Task: estimate the r2SCAN result for GaN (P63mc) (wurtzite structure, in compression along [10-10], other stresses relaxed).
Answer: elastic strain energy per atom under a compressive strain of 0.8% 0.7 meV atom⁻¹, elastic strain energy per atom under a compressive strain of 2% 4.4 meV atom⁻¹, elastic strain energy per atom under a compressive strain of 4% 17.5 meV atom⁻¹, elastic strain energy per atom under a compressive strain of 6% 39.4 meV atom⁻¹, elastic strain energy per atom under a compressive strain of 8% 69.8 meV atom⁻¹ and elastic strain energy per atom under a compressive strain of 10% 108.4 meV atom⁻¹

Task: estimate the r2SCAN+rVV10//rev-vdW-DF2 result for the (201) surface of IrSi (Pnma) (outer planes as cut: Ir/IrSi/IrSi/Ir at depths of 0.0/0.2/1.2/1.5 Å, axes: 5.6 × 3.3 × 6.3 Å) (remark: not checked against measurements).
Answer: workfunction 4.66 eV
In experiments on IrSi (Pnma), the work function is 5.08 eV (photoemission in UHV).

Task: estimate the r2SCAN result for Ge on Si's site next to interstitial H in diamond cubic Si (Fd-3m) (charge -1, C3v symmetry, local vibrational mode: the 2nd highest of 2, a bend or wag of H across its bond to Si, 2-fold degenerate).
Answer: vibrational frequency in the harmonic approximation 773 cm-1, harmonic frequency calculated in the 64-atom host supercell with one k-point 797 cm-1 and harmonic frequency with the defect's H replaced by D 558 cm-1

Q: What does rev-vdW-DF2 give for the surface reaction cyclo[C(CH2)CHCHCHCH](ads) → cyclo[C(CH)CHCHCHCH](ads) + H(ads) on Rh(111)?
A: The carbon-hydrogen distance in the activated complex (bond being broken) is 1.65 Å, the absolute value of the transition-state imaginary frequency, frozen slab is 802 cm-1, the net QTAIM charge on the adsorbate in the transition state is -0.28 e and the ΔZPE‡ (forward) is -0.17 eV.

Q: What does PBEsol + defect scattering theory give for Ni on Co's site in CoSi2 (Fm-3m) (remark: not checked against measurements)?
A: The residual resistivity per atomic percent in the dilute limit is 0.556 μΩ cm per at.%.

Q: What does PBEsol ΔSCF on r2SCAN+rVV10 geometries give for a C atom (bonded to H, O and C, and to Mo of the surface) of intact adsorbed benzaldehyde on Mo(110), with half a layer of O in threefold hollows (2×1) (coverage 0.89 per nm²) (remark: not checked against measurements)?
A: The core-level C 1s binding-energy shift (relative to C bonded to H, O and C in gaseous benzaldehyde, after adding the adsorbate-free surface's work function) is -3.44 eV.

Q: What does HSE06-D3(BJ)//r2SCAN+rVV10 give for the reaction C4H12NOSi* + H2O → C4H13NOSi + OH* at a full inhibitor layer of bis(dimethylamino)dimethylsilane (bound by SiMe2(NMe2)2 + H* → SiC4H12N* + C2H7N; 2.0 per nm²) on amorphous TiO2 with 4.1 OH per 100 Å² of surface (1.46 nm² of surface per supercell) (remark: r2SCAN+rVV10 missed its lab check on layers' densities and losses; a higher saddle may lie on the way; one patch of a glass that a learned potential made)?
A: The surface reaction barrier starting from the adsorbed state is 1.27 eV and the transition-state energy referenced to the reactants at infinite separation is 0.61 eV.

Q: What does optB86b-vdW on r2SCAN geometries give for Hf on the Si site (Hf_Si) in TiSi2 (titanium disilicide) (#70) (remark: not checked against measurements)?
A: The solution energy of Hf relative to bulk Hf and bulk Si is 1.29 eV.

Q: What does HSE06 ΔSCF on r2SCAN+rVV10 geometries give for a C atom (bonded to 2 H and 2 C; one of 2 alike) of intact adsorbed trimethyl(pyrrolidino)silane on dried a-SiO2 slab with a free OH coverage of 1.4 nm⁻² and strained Si exposed at the surface (areal coverage of 0.69 per square nanometer) (remark: its lab check passed, but had no case like this; one small patch, and a learned potential made the glass; the surface is metastable, as it has a lower form)?
A: The EB(C 1s) (adsorbate-free surface E_vac = 0, calibrated to one experimental line) is 290.77 eV.

Q: What does rev-vdW-DF2//r2SCAN+rVV10 give for the reaction N-H* + WCl5 → N-WCl4* + HCl (first ligand exchange) on β-Si3N4(0001) substrate with reactive-site densities of 6.0 NH2/nm² and 6.0 NH/nm² (slab model with a 1.50 nm² lateral cell) (remark: not checked against measurements)?
A: The adsorption energy before reaction (negative if bound) is -1.36 eV and the pre-desorption reaction energy, from separated reactants to adsorbed products is -0.84 eV.

Q: What does PBE0-D3(BJ)/SMD//B3LYP-D4 give for the aq. reaction producing CH3COOH + Si(OGeH3)(OSiH3)3 from CH3C(O)OOH + Si(GeH3)(OSiH3)3 (solutes in molecular (undissociated) form, 1 M in pure water, implicit solvation only) (remark: checked against only a few measurements)?
A: The ΔrG(25 °C) is -454.6 kJ mol⁻¹.

Task: estimate the ωB97M-V//PBE0-D3(BJ) result for the gas-phase reaction Si2H6 → SiH3SiH + H2 (remark: not checked against measurements).
Answer: reaction enthalpy ΔrH at T = 298 K 231.3 kJ mol⁻¹

Q: What does LAK ΔSCF on r2SCAN geometries give for an O atom (of a hydroxyl; neighbours Zn at 2.04 Å (which has 4 O), In at 2.15 Å (6 O), In at 2.18 Å (6 O); H at 1.023 Å; 1.02 Å from the defect) at interstitial H (charge -1; as a hydroxyl; nearest metals In at 2.4 Å, Zn at 2.6 Å, In at 2.8 Å, In at 2.8 Å and In at 3.1 Å) in amorphous In-Ga-Zn-O (In:Ga:Zn = 4:1:1) (remark: a learned potential made the glass; metals trap two of the electrons, and in HSE06 such forms are almost never as stable as charge +1; includes a lasting rearrangement of the glass; without the cell's charged background, about 0.2 eV higher per unit of positive charge)?
A: The XPS chemical shift ΔEb of the O 1s level relative to its mean in the defect-free film is 0.64 eV.

Task: estimate the HSE06 result for an O monovacancy paired with an O monovacancy (V_O–V_O) in polar orthorhombic hafnia (#29) (charge +1, spin 1/2, on the O site with 3 Hf at a mean 2.10 Å and the O site with 4 Hf at a mean 2.18 Å, about C1 symmetry, nucleus: Hf with 5 O at 2.03 to 2.22 Å, 3.85 Å from the atom with the most spin) (remark: the electron may be partly the host's own).
Answer: Voronoi spin population of the atom 0.152 electrons, s-projected spin magnetization within the atom's PAW sphere 0.001 electrons, integrated p spin density inside the atomic PAW sphere 0.004 electrons and Nd↑ − Nd↓ in the atom's PAW sphere 0.056 electrons

Task: estimate the PW6B95-D3(BJ)//ωB97X-D3(BJ) result for the gas-phase reaction MoCl5 + C6H5OH → Mo(OC6H5)Cl4 + HCl (second reactant: a molecular model of a phenolic hydroxyl; surface modeled: an oxidised carbon mask, or a resist) (remark: not checked against measurements).
Answer: H(TS) − H(separated reactants) at 298 K on the doublet (S = 1/2) surface 10.3 kJ mol⁻¹

Q: What does PBEsol on HSE06 geometries give for La on the Zr site (La_Zr) in monoclinic zirconium dioxide (charge +1, spin 1, about C1 symmetry, nucleus: Zr with 7 O at 2.05 to 2.21 Å, 2.05 Å from the atom with the most spin) (remark: a lower, rearranged state exists; the isotropic part lacks core polarization)?
A: The ⁹¹Zr anisotropic hyperfine coupling constant b (A∥ = a + 2b) is -0.20 MHz.

Q: What does ωB97M-V/SMD//B3LYP-D4 give for Si-Si bond cleavage in Si(OH)3-SiH3 (a cluster model of silicon) by OH⁻ in aqueous solution (1 further explicit water, etchant at 1 mol/L, associative path) (remark: this method missed its lab check; with so few waters the separated reactants lie too high, so the etchant seems too reactive)?
A: The Gibbs free energy of activation ΔG‡ at 25 °C for the greatest climb from the reactants or any previously reached minimum is 45.9 kJ mol⁻¹ and the common logarithm of the transition-state theory (TST) rate per bond per second in 1 molar etchant at 25 °C is 4.8.

Q: What does r2SCAN+rVV10//rev-vdW-DF2 give for CH3CHCH2 adsorbed on Ir(111) (remark: the same calculation in rev-vdW-DF2 missed its lab check)?
A: The ΔE_ads (negative for stable adsorption) is -1.60 eV and the formation energy w.r.t. CH4(g) + H2(g) is 1.57 eV.

Q: What does HSE06 on r2SCAN geometries give for an O atom (bonded to 1 Ga and 3 Zn; to 1 Ga and 2 Zn without the defect; 3.22 Å from the defect) at an O vacancy holding two H (charge +2; as one H on metal and a hydroxyl; the missing O was bonded to 2 Ga and 2 Zn; nearest metals Ga at 1.8 Å, Zn at 2.6 Å, Zn at 2.9 Å, Ga at 3.0 Å and Zn at 3.1 Å) in amorphous Ga-Zn-O with Ga:Zn = 1:1 (remark: such values missed their lab check; a learned potential made the glass; the sign means little, as η is near 1)?
A: The ¹⁷O NMR quadrupolar coupling parameter C_Q is 3.00 MHz.

Task: estimate the PBEsol on r2SCAN geometries result for a Co interstitial defect (Co_i) in WC (tungsten carbide) (#187) (remark: not checked against measurements).
Answer: solution energy of Co relative to bulk Co 5.51 eV

Q: What does PBEsol give for the (332)[1-10] symmetric tilt grain boundary in MoSi2 with the C11b structure (remark: not checked against measurements)?
A: The GBE (grain boundary energy) is 1.829 J m⁻².

Task: estimate the HISS result for O vacancy close to the Si(001)/HfO2 interface (0.3 Å into the amorphous HfO2 from interface 1, the upper (001) face of Si against HfO2, total charge 0, reaction: among the atoms of the O vacancy + H2, a step that breaks Si-H, Si-H and O-Hf and forms Si-H and Si-H) (remark: one path at one site in one model; a more direct path may be much lower; not checked against measurements).
Answer: ETS − E(site⁰) − E(H2, gas) 1.49 eV

Q: What does RPBE on rescaled r2SCAN geometries give for a freestanding 0.49 nm thick membrane with (110) surface orientation, made of ZrN (zirconium nitride) (#225) (number of atomic layers: 3, T: 300 K, transport axis: [1-10]) (remark: not checked against measurements)?
A: The width-normalised ballistic conductance for a chemical potential shift of -0.2 eV is 5.07 G₀/nm, the width-normalised ballistic conductance for a chemical potential shift of -0.1 eV is 5.14 G₀/nm, the width-normalised ballistic conductance for a chemical potential shift of +0.1 eV is 5.50 G₀/nm and the width-normalised ballistic conductance for a chemical potential shift of +0.2 eV is 5.79 G₀/nm.

Task: estimate the PBEsol on r2SCAN geometries result for interstitial Ni in a-SiN:H with 20 at.% H (averaged over cells with only the lowest-energy site of each counted) (remark: not checked against measurements; the glass is a bond-switching model; the guest binds to a flaw of the glass in some cells; charge or spin leaves the guest in some cells; this method may prefer other sites; inside a band).
Answer: (+3/+2) triple donor level above the valence band -0.43 eV